aluminum nitride AlN (space group Fm-3m, cubic), (001)-oriented surface, 6.1 Å slab by PBEsol+D3 → calculated Eg (direct) 3.443 eV; vs experiment: AlN (F-43m): smallest direct gap 5.93 eV (film, spectroscopic ellipsometry)
Hg2MgSeTe2 (space group I-4m2), (100) surface, 9.2 Å film by rSCAN → calculated Eg (direct) 1.103 eV
In2Al2N3As(010) surface (space group Cm, monoclinic), 3.5 Å slab by PBEsol → calculated Eg (direct) 1.867 eV
CdS, (11-20) film, about 8 Å thick, with Se for the outermost S by PBE → calculated Eg (direct) 1.782 eV
scandium aluminum nitride ScAlN2 (space group P4/mmm, tetragonal), (110)-oriented surface, 4.3 Å slab by HSEsol → calculated Eg (direct) 2.109 eV
cubic SrCl2(111) surface, 4.0 Å slab by HSE06@PBE → calculated Eg (direct) 6.535 eV; vs experiment: bulk SrCl2 (Fm-3m): band gap 7.5 eV
InGaSSe (space group R3m, rhombohedral), two-dimensional (2D) nanosheet, N = 4 layers by HSE03 → calculated Eg (direct) 1.491 eV
zinc blende ZnS(110) surface (space group F-43m, cubic), 7.7 Å slab by HSE06@PBE → calculated Eg (direct) 3.519 eV; vs experiment: bulk ZnS (zincblende, F-43m): band gap 3.68 eV (300 K)
WZ AlAs by LDA → calculated Eg (direct) 1.734 eV; vs experiment: AlAs (zincblende, F-43m): smallest direct gap 2.95 eV (300 K)
w-BN (space group P63mc, hexagonal) by LDA → calculated Eg (direct) 8.267 eV; vs experiment: BN (hexagonal (h-BN), P63/mmc): smallest direct gap 6.4 eV (film, 300 K, photocurrent spectroscopy)
Mg2PBr(11-20) surface (space group R3m, rhombohedral), 8.5 Å slab by HSE06@PBE → calculated Eg (direct) 2.003 eV
Al2NP(11-20) surface (space group P3m1, trigonal), 5.2 Å slab by HSE06 → calculated Eg (direct) 2.491 eV
zirconium oxide ZrO2, slab model of the (010) surface, around 8 angstroms thick, outermost zirconium swapped out for hafnium by PBEsol → calculated Eg (direct) 2.009 eV
TiSSe (space group P63mc, hexagonal), two-dimensional (2D) nanosheet, N = 3 layers by LDA → calculated Eg (direct) 0.585 eV
A-type Y2O3 by HSE06@PBE → calculated Eg (direct) 6.077 eV; vs experiment: Y2O3 (Ia-3): optical gap 5.61 eV (polycrystal, Tauc analysis of the UV absorption edge)
BiSbS2I2 (space group Pmn21, orthorhombic), two-dimensional (2D) nanosheet, 1 layer thick by HSE06 → calculated Eg (direct) 2.407 eV
Zn2SSe(010) surface (space group Cm, monoclinic), 9.7 Å slab by HSE06@PBE → calculated Eg (direct) 3.194 eV
W2MoS4Se2 (space group Cm, monoclinic) by HSE06@PBE → calculated Eg (direct) 2.063 eV
β-InSe (space group P63/mmc), sheet, 2 layers by PBEsol+D3 → calculated Eg (direct) 1.192 eV; vs experiment: bulk InSe (P63/mmc): band gap 1.34 eV (single crystal, 17 K, optical absorption edge)
ScVAs2Br2 (space group Pm, monoclinic), two-dimensional (2D) nanosheet, 1 layer thick by PBE+D3(BJ) → calculated Eg (direct) 0.684 eV
SnGeO4(010) surface (space group Cmmm, orthorhombic), 6.6 Å slab by HSE06 → calculated Eg (direct) 2.730 eV
CdHgSeTe (space group P3m1), (11-20) surface, 8.9 Å film by HSEsol → calculated Eg (direct) 1.713 eV
gallium telluride Ga2Te3 (space group Cc, monoclinic), (010)-oriented surface, 14.2 Å slab by LDA → calculated Eg (direct) 0.431 eV
gallium oxide Ga2O3, slab model of the (0001) surface, around 9 angstroms thick, outermost gallium swapped out for yttrium by HSE06@PBE → calculated Eg (direct) 3.116 eV
Hg3S2Se(010) surface (space group Cm, monoclinic), 19.0 Å slab by PBE+D3 → calculated Eg (direct) 0.167 eV
1T-HfS2 (space group P-3m1, trigonal), two-dimensional (2D) nanosheet, N = 4 layers by r²SCAN+rVV10 → calculated Eg (direct) 2.234 eV
Ga3P2As (space group P3m1) by PBEsol → calculated Eg (direct) 0.937 eV
β-GaSe, two-dimensional (2D) nanosheet, N = 3 layers by HSE06@PBE → calculated Eg (direct) 2.029 eV; vs experiment: bulk GaSe (P63/mmc): smallest direct gap 1.97 eV (powder, diffuse reflectance)
c-Si(110) surface, H-passivated thin film, t = 17.4 Å by SCAN → calculated Eg (direct) 1.132 eV; vs experiment: bulk Si (crystalline silicon, Fd-3m): smallest direct gap 3.35 eV (E0' transition)
BiSbSe3 (space group R3m, rhombohedral), two-dimensional (2D) nanosheet, 1 layer thick by PBE+D3(BJ) → calculated Eg (direct) 1.073 eV
TiGeO4 (space group Pmn21, orthorhombic) by PBE → calculated Eg (direct) 1.677 eV
Bi4S3Te3 (space group Cm), (010) surface, 8.4 Å film by HSE06 → calculated Eg (direct) 1.554 eV; vs experiment: bulk Bi2Te1.5S1.5 (alloy, R-3m): band gap 0.2 eV (ARPES at 10-80 K)